DFT results

Ir2S3 (Pbcn) by DFT-r2SCAN => volume per atom 15.8 Å3/atom
Cs2HgSn3Se8 (P2_12_12_1) by rev-vdW-DF2 => volume per atom 33.5 Å3/atom; vs measured: volume = 33.20 Å³/atom (293 K, diffraction)
thenardite (Na2SO4) (Fddd) by r²SCAN+D4 => volume per atom 12.3 Å3/atom; vs measured: volume = 12.67 Å³/atom (diffraction)
L10 NbIr by PBE0 => volume per atom 15.6 Å3/atom; vs measured: volume = 15.68 Å³/atom (diffraction)
LuSi (Cmcm) by DFT (LDA) => volume per atom 18.8 Å3/atom
L21 Pd2ZrSn by vdW-DF3-opt2 => volume per atom 17.9 Å3/atom
LiI (Fm-3m) by r²SCAN+D3 => volume per atom 26.3 Å3/atom; vs measured: volume = 27.00 Å³/atom (diffraction)
LiNO3 (R-3c) by r²SCAN+rVV10 => volume per atom 9.2 Å3/atom
layered perovskite Sr2RuO4 (I4/mmm) by AM05 => volume per atom 13.4 Å3/atom; vs measured: volume = 13.75 Å³/atom (diffraction)
higher manganese silicide Mn15Si26 by DFT (LDA) => volume per atom 11.4 Å3/atom; vs measured: volume = 12.18 Å³/atom (diffraction)
zircon-type ScPO4 (I41/amd) by HSE06+D3 => volume per atom 10.3 Å3/atom; vs measured: volume = 10.50 Å³/atom (diffraction)
CdFe2O4 spinel ferrite by vdW-DF3-opt2 => volume per atom 11.8 Å3/atom
monoclinic LaPO4 by B3LYP => volume per atom 13.2 Å3/atom; vs measured: volume = 12.74 Å³/atom (diffraction)
Bi3O4Cl (C2/c) by DFT-HSE06 => volume per atom 19.4 Å3/atom; vs measured: volume = 18.66 Å³/atom (293 K, diffraction)
CeRhIn5 (P4/mmm) by SCAN => volume per atom 23.2 Å3/atom
cubic La2O3 (Ia-3) by RPBE => volume per atom 19.0 Å3/atom; vs measured: volume = 18.62 Å³/atom (diffraction)
jalpaite (Ag3CuS2) by LAK => volume per atom 20.5 Å3/atom; vs measured: volume = 18.41 Å³/atom (diffraction)
spinel ZnCo2O4 by DFT-HSE06 => volume per atom 9.3 Å3/atom
A15 Nb3Au by HSEsol => volume per atom 17.3 Å3/atom; vs measured: volume = 17.73 Å³/atom (diffraction)
YbAgGe (P-62m) by HSEsol => volume per atom 20.6 Å3/atom; vs measured: volume = 19.81 Å³/atom (diffraction)
orthorhombic YFeO3 by LAK => volume per atom 11.5 Å3/atom; vs measured: volume = 11.19 Å³/atom (diffraction)
alpha-Ag3VO4 by r²SCAN0 => volume per atom 14.7 Å3/atom; vs measured: volume = 14.58 Å³/atom (100 K, diffraction)
AgAsSe2 (R-3m) by LAK => volume per atom 23.1 Å3/atom; vs measured: volume = 22.54 Å³/atom (diffraction)
Ag4V2O7 (Pbca) by BLYP (remark: it relaxed far from the starting structure) => volume per atom 18.9 Å3/atom